1. CoFe2Ge8Ni in Immm, -0.8% (010) biaxial strain: PBEsol calculated band-gap energy 0.00 eV
2. hcp elemental rubidium in P63/mmc: LDA calculated band-gap energy 0.00 eV; vs experiment: Rb (Im-3m): band gap = 0 eV (a metal, no gap)
3. FeY8 in P-62m: PBEsol+SOC calculated band-gap energy 0.00 eV
4. Cd2HgSTe4Zn2 in P1: LC-ωPBE calculated band-gap energy 5.96 eV
5. Ga2STe2 in Imm2: HSE06 calculated band-gap energy 2.42 eV
6. AgAlInLiS4 in I-4: LDA calculated band-gap energy 1.80 eV
7. HfNb2P in Cmcm, +3% biaxial strain in the (001) plane: HLE17 calculated band-gap energy 0.00 eV
8. GeSSe3Sn in Cm: HSE06 calculated band-gap energy 0.87 eV
9. PbCd2STe2 in Imm2: r²SCAN calculated band-gap energy 1.34 eV
10. F6PbRe in R-3: LDA calculated band-gap energy 0.95 eV
11. ZrV3O8 in Cm: r²SCAN calculated band-gap energy 0.26 eV
12. Co2NbPb in Fm-3m, using the NbCo2Sn cell parameters: PBEsol+DMFT calculated band-gap energy 0.00 eV
13. Pt2Se8SnZr in P1, +2% (001) biaxial strain: evGW@r2SCAN calculated band-gap energy 1.33 eV
14. CaNbVO6 in P1: HLE17 calculated band-gap energy 2.42 eV
15. NiPt2RuSi4 in Pm: LAK calculated band-gap energy 0.00 eV
16. Mo4Nb2Ta in R3m: HSE06 calculated band-gap energy 0.00 eV
17. Co2Cu3Ni3 in Pm: r2SCAN+rVV10 calculated band-gap energy 0.00 eV
18. Ni3Pt4RuSi4 in Pm: BEEF-vdW calculated band-gap energy 0.00 eV
19. AgInTe2 in Pmc21: evGW0@r2SCAN calculated band-gap energy 0.47 eV; vs experiment: AgInTe2 (I-42d): band gap = 0.96 eV
20. B4Co2Mn in Immm, up-down-up-down spin configuration: LDA calculated band-gap energy 0.00 eV
21. AgKO2 in Cmcm: HSE06 calculated band-gap energy 2.72 eV
22. Ba2ZnSeO6 in R-3m: HSE06 calculated band-gap energy 3.04 eV
23. S2SeTeZn4 in Fmm2: HSE06 calculated band-gap energy 2.32 eV
24. NbPt2S4Te2 in C2/m: r2SCAN+D3(BJ) calculated band-gap energy 0.00 eV